Computed values

| Compound | Symmetry | Case | Method | Remark | Result | measured |
|---|---|---|---|---|---|---|
| LiHgBr3 (lithium mercury bromide) | C2/m | - | optB88-vdW | without LO-TO splitting | ω_max(Γ) 294 cm^-1 | - |
| delafossite copper aluminum oxide | R-3m | (10-10) biaxial strain, ε = +0.5% | PET-OMat-S (machine-learned potential) | - | lowest optical phonon frequency at Γ (imaginary shown as negative) 147.6 cm^-1; direction-averaged lattice contribution to the thermal conductivity at 300 K 46.27 W/(m K); κ_lat ⊥ c at 300 K 40.23 W/(m K); lattice thermal conductivity in the c direction at 300 K 58.35 W/(m K); directionally averaged lattice thermal conductivity at 300 K without isotope scattering 46.81 W/(m K) | unstrained CuAlO2 (delafossite, R-3m): thermal conductivity 3.5 W/(m K) (298 K) |
| RbCu3SSe | P3m1 | - | DFT-PBEsol | - | lowest optical phonon frequency at Γ (imaginary shown as negative) 66.52 cm^-1; orientationally averaged electronic relative permittivity εr,∞ 5.910; polarization-averaged long-wavelength refractive index 2.431 | - |
| In2PSb | Cm | - | DFT-HSE06 | - | volume 30 Å³/atom | - |
| Y-Cu-Al compound Y2CuAl3 | Cm | - | DFT (LDA) | - | N(E) within ~0.2 eV of EF 0.678 states/eV per atom | - |
| ZrMoN2 (zirconium molybdenum nitride) | P-6 | - | PET-OMAD-S (machine-learned potential) | without LO-TO splitting | ω_max(Γ) 687 cm^-1 | - |
| Be3ZnSe4 (beryllium zinc selenide) | P-43m | 5 GPa | optB88-vdW | - | volume 18 Å³/atom | - |
| lithium tetrachlorozincate | P-42m | - | DFT-PBEsol | doubtful: two programs disagree under PBEsol | ω_max(Γ) of the simulation cell 364.0 cm^-1 | - |
| Zn2PtAg | P4/mmm | - | DFT-HSE06 | - | enthalpy of formation -0.4 eV per atom | - |
| Y2Ag2Te | Amm2 | - | DFT-r2SCAN | - | N(E) within ~0.4 eV of EF 0.795 states/eV per atom | - |
| HfTiOS | P-3m1 | - | MVS | - | N(E) within ~0.2 eV of EF 0.548 states/eV per atom | - |
| LiScC | F-43m | - | DFT-PBEsol | - | conduction-band effective mass 0.71 mₑ | - |
| Mn-Fe-Al compound Mn2FeAl3 | P4/mmm | strained +6.75% in shear between [001] and [110] | PBEsol+SOC | - | N(E) within ~0.2 eV of EF 0.750 states/eV per atom; largest single-site spin moment (m_max) 2.025 μB; max. abs. orbital moment on a single atom 0.029 μB | - |
| zinc telluride | P63mc | 4 GPa | TASK | - | theoretical band gap 2.9 eV | ZnTe (F-43m) at ambient pressure: band gap 2.26 eV (298 K) |
| ordered Mg2Sn0.5Si0.5O4 | F-43m | - | DFT-PBEsol | - | Poisson's ratio (Hill) 0.283; polycrystalline longitudinal sound velocity 7.908 km s⁻¹; isotropic aggregate VS 4.353 km s⁻¹; elastic Debye temperature θD 661.1 K | - |
| K2CaCdBi2 | P-4m2 | - | HISS | - | volume 37 Å³/atom | - |
| V2AuC (vanadium gold carbide) | R3m | - | PET-OMAD-S (machine-learned potential) | - | enthalpy of formation -0.5 eV per atom | - |
| wurtzite aluminum arsenide | - | - | WC+SOC | - | theoretical band gap 1.5 eV | AlAs (F-43m): band gap 2.16 eV |
| NbAlN2 (niobium aluminum nitride) | P3m1 | - | DFT-r2SCAN | - | resistivity–mean free path product in the basal plane 17.90 10⁻¹⁶ Ω m²; ρλ along the c-axis 14.00 10⁻¹⁶ Ω m² | - |
| W3Mo3SnGe | R3 | - | optB88-vdW | - | N(E) within ~0.2 eV of EF 0.496 states/eV per atom | - |
| Mo2SnP (molybdenum tin phosphide) | Pmn21 | - | r2SCAN+SOC | - | volume 17 Å³/atom | - |
| PbMg3TeSSe2 | Cm | - | DFT-PBEsol | - | volume 28 Å³/atom | - |
| Cs-Cu-Ag compound Cs4Cu3Ag | Pmm2 | (001) biaxial strain, ε = +1% | HISS | - | theoretical band gap 0.0 eV | - |
| Ti-Pt-Al compound TiPtAl | P63/mmc | - | DFT (LDA) | - | N(E) within ~0.2 eV of EF 0.730 states/eV per atom | - |
| Lu-Y-Ag compound LuY3Ag2 | P4/mmm | - | DFT-PBEsol | - | lowest optical phonon frequency at Γ (imaginary shown as negative) 60.48 cm^-1; phonon-limited basal-plane resistivity at 300 K 28.75 μΩ cm; e-ph resistivity at 300 K (I ∥ c) 133.3 μΩ cm; dimensionless electron–phonon coupling λel-ph 0.377; electronic mean free path at T = 300 K 4.144 nm | - |
| Mo3Si4Ge2 | C2 | - | MACE-MPA-0 (machine-learned potential) | - | isotropic aggregate VS 4.409 km s⁻¹; elastic Debye temperature θD 602.9 K | - |
| ordered Ba0.5Sr0.5Al2S2Se2 | C222 | - | TASK | - | theoretical band gap 5.2 eV | - |
| V2CdCl6 (vanadium cadmium chloride) | C2/m | - | DFT-PBEsol | not the ground state | largest single-site spin moment (m_max) 3.110 μB | - |
| Ta-Nb-Mo compound TaNb2Mo5 | I4/mmm | (001) biaxial strain, ε = -1% | r2SCAN+SOC | - | volume 16 Å³/atom | - |
| Cr-Mn-Al compound Cr2Mn3Al | P4/mmm | (001) biaxial strain, ε = -1.5% | revTPSS | - | N(E) within ~0.2 eV of EF 0.609 states/eV per atom; strain energy per atom 9.213 meV/atom; average in-plane stress (σxx + σyy)/2 (tensile > 0) -8.239 GPa | - |
| Ta2VGeSi5 | C2 | - | rVV10 | - | theoretical band gap 0.0 eV | - |
| AlWCN | P3m1 | - | DFT-r2SCAN | - | a-axis length 3.111 angstrom; lattice constant c 5.640 angstrom; calculated density 8.319 g/cm3; average nearest-neighbor distance ⟨dNN⟩ 1.956 angstrom | - |